First-principles data

DFT (r2SCAN) run on intermetallic Ti₃Cu₂Al [Pmmn, no. 59] finished: electronic density of states near the Fermi level (within about 0.4 eV) = 0.537 states/eV per atom
MEAM (force field) run on intermetallic FeCoNi₂ [Cm, no. 8] finished: lowest Γ-point phonon frequency excluding acoustic modes (imaginary reported as negative) = 151.6 cm^-1
PBE+D3(BJ) run on tin nitride (Sn₃N₄) [P6₃/m, no. 176], optimized under 20 GPa with P63 as input finished: computed minimum direct band gap = 1.677 eV; vs experimental value: Sn3N4 (Fd-3m) at ambient pressure: band gap 1.6 eV (powder, soft X-ray absorption and emission spectroscopy)
DFT (PBE) run on hafnium vanadium germanide (HfVGe₂) [R3̄m, no. 166] finished: unscreened plasma frequency along c = 3.110 eV, ρ × λ (directional average) = 18.77 10⁻¹⁶ Ω m², in-plane ρλ product = 18.05 10⁻¹⁶ Ω m², c-axis resistivity scaling figure of merit (ρ0λ) = 20.39 10⁻¹⁶ Ω m²
DFT (PBEsol) run on Sn3GeSi2N8 [Pm], +3% biaxial strain in the (001) plane finished: V/N = 13.9 Å^3/atom
MACE-MPA-0 (machine-learned potential) run on copper manganese oxide (CuMnO₂) [P1̄, no. 2], +3% isotropic strain within the (001) plane finished: V/N = 12.9 Å^3/atom; vs experimental value: unstrained CuMnO2 (C2/m): volume 11.38 Å³/atom (diffraction)
EAM (force field) run on Mo [Im-3m], +2.4% uniaxial strain along [111], other dimensions held finished: total energy per atom referenced to zero strain = 10.89 meV atom⁻¹, σ_uniaxial (tensile > 0) = 9.021 GPa
DFT (PBEsol) run on intermetallic Ru₂CoNi [Pmm2, no. 25] finished: electronic density of states near the Fermi level (within about 0.2 eV) = 1.246 states/eV per atom, average electron speed at the Fermi level = 2.709 10⁵ m/s, spin polarization around the Fermi energy = -9.37 %, highest spin moment of any atom = 1.260 μ_B, Drude ħω_p (rms average over x, y and z) = 5.256 eV, ρ × λ (directional average) = 6.281 10⁻¹⁶ Ω m²